DFT results

With PET-OMAD-S (machine-learned potential), we obtain for Pt5ZnP (space group P4/mmm) (5 GPa) an atomic volume of 14.5 A^3/atom.
Calculations on BaPt4O8 (space group R-3m) with PBEsol (remark: doubtful: a missing or small moment may come from starting with too little spin, or none) yield a D(E) averaged from about 0.4 eV below to about 0.4 eV above E_F of 0.709 states/eV per atom.
With r2SCAN, we obtain for BaAl2HfO6 (space group I-42m) an effective mass of electrons of 1.61 m_0.
Calculations on PdPt3Al8 (space group Pm-3m) with SevenNet-l3i5 (machine-learned potential) yield a bulk modulus of 127 GPa.
Calculations on NaBaCdSb (space group P-43m) with r2SCAN+SOC (remark: doubtful: it includes the strain energy of another functional's geometry) yield an enthalpy of formation of -0.53 eV per atom.
Calculations on HfSn3S6Se2 (space group C2) with SevenNet-l3i5 (machine-learned potential) yield a bulk modulus of 33 GPa.
Calculations on UCoGa5 (space group P4/mmm) with LDA yield an atomic volume of 16.0 A^3/atom. Measurements on UCoGa5 (P4/mmm) find a volume of 17.21 Å³/atom (diffraction).
Calculations on W2ReSSe5 (space group Cm) (under biaxial strain of -1.5% in the (001) plane) with rev-vdW-DF2 yield an atomic volume of 19.6 A^3/atom.
Calculations on C6H8O2 (space group C2/c) with r2SCAN+D3(BJ) yield a softest optical mode frequency at q = 0 (negative if unstable) of 39.98 cm^-1.
With HSE03, we obtain for Ge2Al2S5 (space group P-3m1) (with the lattice vectors of Ge2Ga2S5) (remark: doubtful: the gap is so narrow that the bands may be crossed or inverted) a computed minimum direct energy gap of 1.011 eV.
With HSE06, we obtain for Zn2AgS4 (space group Fd-3m) a D(E) averaged from about 0.4 eV below to about 0.4 eV above E_F of 0.710 states/eV per atom.
Calculations on D022 NbAl3 (space group I4/mmm) with WC yield an atomic volume of 15.7 A^3/atom.
Calculations on VI5 (space group P-1) (at 6 GPa) with rev-vdW-DF2 yield a total magnetic moment per atom of 0.06 μ_B/atom.
With r2SCAN+D3(BJ)-ATM, we obtain for ZrMoSi2C4 (space group P3m1) (P3m1 ordering, 10% unlike pairs) (remark: doubtful: the average over energy may be far from the value at the Fermi level itself, and can even change the other way) a D(E) averaged from about 0.4 eV below to about 0.4 eV above E_F of 0.264 states/eV per atom.
With PBEsol+DMFT, we obtain for NiSi2P3 (space group Imm2) (ε = +3% along [001], all other strain components zero) a computed E_g of 0.00 eV.
Calculations on Pb6S5 (space group C2/m) with PBEsol yield an enthalpy of formation of -0.42 eV per atom.